[DFT-PBEsol] (010) Rh5Si3 surface (space group Pbam), 5.1 Å film: γ_surf = 2.3 J m⁻²
[r²SCAN+D3(BJ)] HfSTe (space group Pm), free-standing 2D crystal, 1 layer (remark: doubtful: the cells may differ in a second way, such as a distortion that only some of them made, so their differences needn't come from the stated change): ionization potential (IP) = 5.1 eV
[rVV10] IrPt2S6 (space group C2/m), neutral Pt vacancy, 27-atom cell, from the pure elements: E_f = 3.0 eV
[DFT-HSE06] (101) tetragonal HfO2 surface, 5.8 Å film: calculated E_gap = 5.8 eV; vs lab value: bulk HfO2 (P21/c): band gap = 5.9 eV
[BEEF-vdW] V2Co5Ni (space group I4/mmm) (remark: doubtful: it includes the strain energy of another functional's geometry): formation energy from the elements = -0.1 eV atom⁻¹
[DFT-HSE06] TaWMo2N4 (space group P-3m1), neutral Ta vacancy, 32-atom cell, from the pure elements (remark: doubtful: it includes the strain energy of another functional's geometry): E_f = 1.0 eV
[DFT-HSE06] Tl2PdHgCl6 (space group C2/m): lattice constant a = 11.82 Å, lattice constant b = 7.019 Å, lattice constant c = 8.326 Å, density = 4.907 g cm⁻³, mean nearest-neighbour distance = 2.479 Å, interaxial angle β in the conventional cell = 114.5 deg
[MACE-MPA-0 (machine-learned potential)] BaLaSiGe (space group Cmc21): bulk modulus = 37 GPa
[r²SCAN+SOC] ZrPtIn (space group F-43m): density of states within about 0.2 eV of the Fermi energy = 1.694 states/eV per atom, mean carrier speed at the Fermi energy = 1.553 10⁵ m/s
[DFT-HSE06] (100) Cs2PbBr4 surface (space group C2/m), 6.2 Å film: calculated minimum direct band gap = 4.171 eV
[PBEsol+DMFT] Ru3Ge (space group P63/mmc): calculated E_gap = 0.0 eV
[vdW-DF-cx] In4Sn5 (space group I4/mmm), Pb substituting for Sn (next to 8 In and 4 Sn), 1 in 15 (remark: doubtful): density of states within about 0.4 eV of the Fermi energy = 0.450 states/eV per atom
[WC] (101) Sr3Ca4 surface (space group I4/mmm), 9.0 Å film: workfunction = 1.3 eV
[DFT-HSE06] Mg15Mn (space group P-6m2), Mg-site Cd (site 2 of 5), 1 in 30: density of states within about 0.4 eV of the Fermi energy = 0.343 states/eV per atom, spin polarization around the Fermi energy = -5.87 %, net spin magnetization integrated over the cell = 8.85 μ_B, max. atomic spin moment ms = 4.662 μ_B
[DFT-r2SCAN] (110) Cs2NaScH6 surface (space group Fm-3m), 9.4 Å film: E_vac − E_CBM = 2.1 eV
[DFT-r2SCAN] (001) Sc5TiIn6 surface (space group Immm), 13.3 Å film: γ_surf = 1.0 J m⁻²
[DFT-PBEsol] Ga2CrAlO6 (space group R3) (remark: doubtful): directionally averaged hole effective mass (harmonic mean) = 4.108 m_e
[DFT-PBEsol] L12 TiPd3, Pd-site Pt, 8.33% Pt: density of states within about 0.4 eV of the Fermi energy = 0.833 states/eV per atom
[DFT-PBEsol] (110) In2SbTe surface (space group P4/mmm), 6.1 Å film: γ_surf = 0.3 J m⁻²
[MS-PBEl] (100) Ag2GeO3 surface (space group Cmc21), 4.8 Å film: calculated E_gap = 1.4 eV; vs lab value: bulk Ag2GeO3 (phase not stated): band gap = 1.8 eV
[DFT-r2SCAN] ZrNb5Ir2 (space group P-4m2): formation energy from the elements = -0.5 eV atom⁻¹
[DFT-r2SCAN] Mg2ZnBN3 (space group P63/mmc), Zn-site Li, 1 in 6: substitutional energy = 0.4 eV
[r²SCAN+rVV10] MnGe (space group P6/mmm) (remark: doubtful: it includes the strain energy of another functional's geometry): formation energy from the elements = -0.2 eV atom⁻¹
[DFT-PBEsol] (10-11) Ir4Co surface (space group R-3m), 9.3 Å film: γ_surf = 3.2 J m⁻²
[DFT-HSE06] Rh5PtAl6 (space group C2/m), Al-site Sn (next to 6 Al, 1 Pt and 7 Rh), 1 in 18 (remark: doubtful: it includes the strain energy of another functional's geometry): substitutional energy = 2.1 eV
[DFT-r2SCAN] TiMoCu (space group P4/nmm): calculated E_gap = 0.0 eV
[DFT-PBEsol] ordered Ga0.5Al1.5NP (space group P3m1): volume = 15 Å³/atom
[DFT (LDA)] Bi3InSb2Te9, neutral Te vacancy (site 2 of 9) in a sheet, 30-atom cell (remark: doubtful): ionization potential (IP) = 4.8 eV
[DFT (LDA)] ordered Hg0.5Zn0.5Se0.25Te0.75 (space group Pm), Se-site I (site 1 of 2), 1 in 4: calculated HOMO-LUMO energy gap ΔEHL = 0.000 eV
[DFT (LDA)] Y2Ge3 (space group Immm), (001) surface, 4.2 Å film: workfunction = 2.8 eV
[B3LYP] ordered In0.5Ga0.25Al0.25As (space group I-42m): calculated largest gap near EF = 1.440 eV, calculated HOMO-LUMO energy gap ΔEHL = 1.440 eV
[MS0] (110) Mg3IrAu2 surface (space group P4/mmm), 11.0 Å film (remark: doubtful: it includes the strain energy of another functional's geometry): γ_surf = 1.4 J m⁻²